Computed values

| Crystal | Space group | System | Theory | Remark | Result | observed |
|---|---|---|---|---|---|---|
| Ti2SeS | Imm2 | - | DFT (LDA) | - | volume 15.3 Å³ per atom | - |
| TaNbO5 | Pm | +0.75% uniaxial strain along [001] | CHGNet 0.3.0+D3(BJ) (machine-learned potential) | doubtful | energy relative to the unstrained cell 0.227 meV/atom; uniaxial stress, positive in tension 0.706 GPa | - |
| ScTaGa2 | Pmmm | - | DFT (PBEsol) | - | formation energy -0.37 eV per atom | - |
| AlBN2 | P3m1 | -1% uniaxial strain along [11-20] | DFT (r2SCAN) | - | calculated smallest direct gap 5.559 eV | - |
| WGe2SiO8 | Immm | +2.4% biaxial strain in the (001) plane | DFT (PBE) | - | longest distance from O to its first shell of neighbours 2.043 Å; strain normal to the (001) plane -0.727 % | - |
| Cu2Na2O6Te | C2/m | - | hybrid DFT (HSE06) | - | net magnetic moment 0.00 μB per atom | - |
| BN | P-6m2 | +3% uniaxial strain along [11-20] | DFT (LDA) | without LO-TO splitting | highest zone-center phonon frequency 1355 cm⁻¹ | unstrained BN (hexagonal, AA' stacking, P63/mmc): highest zone-centre phonon 1367 cm⁻¹ (infrared spectroscopy) |
| La2O6RuV | P4/mmm | at 5 GPa | DFT (PBE) | doubtful | net magnetic moment 0.11 μB per atom | - |